Computed values

Q: What does PBE+D3(BJ) give for a freestanding sheet of In6TeSSe4 (Cm) (2-layer) (remark: doubtful)?
A: The E_vac − E_CBM is 4.17 eV.

Q: What does GGA-PBE give for a slab model of the (0001) surface of silica (approximately 7 Å thick, with S on the outermost O sites)?
A: The E_vac − E_CBM is 4.21 eV.

Task: estimate the DFT-LDA result for the (010) surface of SnGeO4 (Cmmm) (6.6 Å film).
Answer: E_vac − E_CBM 6.72 eV

Q: What does DFT-LDA give for a sheet of MoSeTe (P-3m1) (3 layers) (remark: doubtful)?
A: The E_vac − E_CBM is 3.96 eV.

Q: What does PBE+D3(BJ) give for the (11-20) surface of InGaSb2 (P3m1) (6.7 Å film)?
A: The E_vac − E_CBM is 4.14 eV.

Q: What does rev-vdW-DF2 give for a freestanding sheet of SnBiSbTe4 (R3m) (1-layer slab) (remark: doubtful)?
A: The E_vac − E_CBM is 4.50 eV.

Task: estimate the HSE result for the (010) surface of SnGeSi (Cm) (6.3 Å film, hydrogen-capped).
Answer: E_vac − E_CBM 3.11 eV

Task: estimate the PBE+D3(BJ) result for a freestanding sheet of hafnium diselenide (P6_3/mmc) (3-layer).
Answer: E_vac − E_CBM 5.62 eV

Task: estimate the GGA-PBEsol result for the (010) surface of Pb3Sn2Se2Te3 (Imm2) (6.3 Å film).
Answer: E_vac − E_CBM 3.33 eV

Q: What does r²SCAN give for a sheet of HfSn2S6 (C2/m) (2 layers)?
A: The E_vac − E_CBM is 5.62 eV.

Q: What does DFT-LDA give for a freestanding sheet of Ga6Te3Se2S (remark: doubtful)?
A: The E_vac − E_CBM is 4.31 eV.

Q: What does PBE+D3(BJ) give for a sheet of Cd3HgCl5Br3 (Cm) (2 layers) (remark: doubtful)?
A: The E_vac − E_CBM is 4.84 eV.

Task: estimate the GGA-PBEsol result for the (010) surface of PbZnO2 (P21/m) (12.9 Å film) (remark: doubtful: the cells may differ in a second way, such as a distortion that only some of them made, so their differences needn't come from the stated change).
Answer: E_vac − E_CBM 2.98 eV

Q: What does rev-vdW-DF2 give for a sheet of α-SnSe (Pnma) (2 layers)?
A: The E_vac − E_CBM is 3.72 eV.
As measured, SnSe (orthorhombic (GeS-type, Pnma)) has an electron affinity of 4.03 eV ((100) face, photoemission plus optical absorption).

Q: What does r²SCAN+D3(BJ) give for the (11-20) facet of Na2Li2TeSe (R3m) (thickness t = 7.1 Å)?
A: The E_vac − E_CBM is 2.04 eV.

Task: estimate the HSE result for the (001) facet of rocksalt lead telluride (Fm-3m) (thickness t = 16.1 Å).
Answer: E_vac − E_CBM 3.59 eV
Measurements on PbTe (cubic, Fm-3m) find an electron affinity of 4.6 eV (298 K).

Task: estimate the GGA-PBE result for a freestanding sheet of α-germanium selenide (Pnma) (1-layer slab).
Answer: E_vac − E_CBM 3.33 eV
As measured, GeSe (Pnma) has an electron affinity of 4.27 eV (ionisation energy less the band gap).

Q: What does GGA-PBE give for the (110) facet of pyrite-type zinc diselenide (thickness t = 9.0 Å)?
A: The E_vac − E_CBM is 4.36 eV.

Q: What does DFT-LDA give for a freestanding sheet of orthorhombic bismuth selenide (2-layer)?
A: The E_vac − E_CBM is 4.65 eV.

Task: estimate the rev-vdW-DF2 result for a freestanding sheet of SnPtS2Se2 (Pm) (2-layer) (remark: doubtful).
Answer: E_vac − E_CBM 4.51 eV

Q: What does RPBE give for the (110) facet of chalcopyrite BeSnAs2 (thickness t = 7.9 Å)?
A: The E_vac − E_CBM is 4.19 eV.

Task: estimate the PBE+D3(BJ) result for the Va_O^0 defect (site 3 of 3) in a sheet of H2Al2SO3 (supercell size: 32 atoms) (remark: doubtful).
Answer: E_vac − E_CBM 1.05 eV

Task: estimate the vdW-DF-cx result for a sheet of Ga2TeSe (P-3m1) (1 layer) (remark: doubtful).
Answer: E_vac − E_CBM 4.14 eV

Q: What does PBE0@PBE give for the (11-20) surface of GaAlN2 (P3m1) (7.9 Å film)?
A: The E_vac − E_CBM is 2.82 eV.